Calculated properties

[r²SCAN+rVV10] alpha-tin(II) selenide, (100) slab, against: water: ionisation potential from a semi-local functional = 4.63 eV, depth of the conduction band minimum below the vacuum level in semilocal DFT = 3.76 eV [expt.: ionisation energy 4.92 eV (orthorhombic (GeS-type, Pnma), (100) face, XPS secondary cut-off), electron affinity 4.03 eV (orthorhombic (GeS-type, Pnma), (100) face, photoemission plus optical absorption)]
[r²SCAN+rVV10] CdGa4Sb4Se (Imm2), (010) surface: ionisation potential from a semi-local functional = 4.63 eV, depth of the conduction band minimum below the vacuum level in semilocal DFT = 3.99 eV
[r²SCAN+rVV10] cubic indium digermanate, (211) slab, atoms: as cut: ionisation potential from a semi-local functional = 6.90 eV, depth of the conduction band minimum below the vacuum level in semilocal DFT = 4.82 eV
[r²SCAN+rVV10] Ac6IrO12 (R-3), (0001) surface, atoms: as cut: ionisation potential from a semi-local functional = 5.69 eV, depth of the conduction band minimum below the vacuum level in semilocal DFT = 4.64 eV
[r²SCAN+rVV10] BiSm3O6 (Ia-3), (111) slab (remark: 4f levels left out): ionisation potential from a semi-local functional = 4.84 eV, depth of the conduction band minimum below the vacuum level in semilocal DFT = 2.07 eV
[r²SCAN+rVV10] CdGaSbTe (Pmn21), (100) surface, against: TiO2: ionisation potential from a semi-local functional = 4.97 eV, depth of the conduction band minimum below the vacuum level in semilocal DFT = 4.09 eV
[r²SCAN+rVV10] SnPb3Te4 (R-3m), (01-18) slab: ionisation potential from a semi-local functional = 4.24 eV, depth of the conduction band minimum below the vacuum level in semilocal DFT = 3.61 eV
[r²SCAN+rVV10] SnSrS3 (Pnma), (010) slab, atoms: as cut: ionisation potential from a semi-local functional = 4.86 eV, depth of the conduction band minimum below the vacuum level in semilocal DFT = 3.78 eV